r2SCAN run on RuSiO4 (I41md) finished: B_0 = 283 GPa
r2SCAN run on Zr2Fe5SnB2 (P4/mbm) finished: B_0 = 144 GPa
r2SCAN+U run on MnFeF6 (C2/c) finished: B_0 = 27 GPa
r2SCAN+rVV10 run on K2AgHgAsSe (P-3m1) finished: B_0 = 33 GPa
r2SCAN+U run on Na2Li2NiCo2W2O11 (C2) finished: B_0 = 68 GPa
r2SCAN run on thallium bismuth telluride (R-3m) finished: B_0 = 32 GPa
r2SCAN+rVV10 run on Fr2Te (Pnma) finished: B_0 = 8 GPa
r2SCAN run on beryllium aluminate (Fd-3m) finished: B_0 = 226 GPa [experimental value: BeAl2O4 (Pnma): bulk modulus 240 GPa (single crystal, aggregate average of measured single-crystal elastic constants)]
r2SCAN+rVV10 run on Li2TlBi (P63/mmc) finished: B_0 = 32 GPa
r2SCAN+U run on FeTiO3F (Cc) finished: B_0 = 180 GPa
r2SCAN run on Co3Cu5 (P4/mmm) finished: B_0 = 178 GPa
r2SCAN+U run on NaLi3Mo2Tc2O12 (Pn-3) finished: B_0 = 157 GPa
r2SCAN run on YMnCoSi2 (I-4m2) finished: B_0 = 128 GPa
r2SCAN run on BaSrYTaO6 (P21) finished: B_0 = 146 GPa
r2SCAN run on Mn6RuSn (P4/m) finished: B_0 = 92 GPa
r2SCAN run on sodium hexafluoroantimonate (P21/c) finished: B_0 = 8 GPa
r2SCAN run on Zr4MnSi (P4/mcc) finished: B_0 = 105 GPa
r2SCAN run on BiCu3Fe4O12 (R-3) finished: B_0 = 203 GPa
PBEsol run on ScWRu2 (Fm-3m) finished: B_0 = 242 GPa
r2SCAN run on CoBe (Pm-3m) finished: B_0 = 208 GPa
r2SCAN run on FeCo3Rh4Si4 (Pm) finished: B_0 = 214 GPa
r2SCAN run on Mn2Pt2Al (I4/mmm) finished: B_0 = 142 GPa
r2SCAN run on ordered Mg0.75Zn0.25O (I4/mmm) finished: B_0 = 173 GPa
r2SCAN+U run on Fe2ScVO6 (R3) finished: B_0 = 209 GPa
r2SCAN run on LiMn2Ge (Fm-3m) finished: B_0 = 67 GPa
r2SCAN run on Li4CoFeS4 (Pc) finished: B_0 = 34 GPa
r2SCAN+rVV10 run on Li8AgBi3 (P63/mcm) finished: B_0 = 29 GPa
r2SCAN+rVV10 run on magnesium tetraborate (P6122) finished: B_0 = 213 GPa
r2SCAN run on Mn3Co (P4/mmm) finished: B_0 = 105 GPa
r2SCAN run on rubidium tetraborate (P-1) finished: B_0 = 49 GPa
PBEsol run on Tl2SnS2 (P-3m1) finished: B_0 = 28 GPa
r2SCAN run on Mg14AlCr3O6(CO3)14 (R3) finished: B_0 = 119 GPa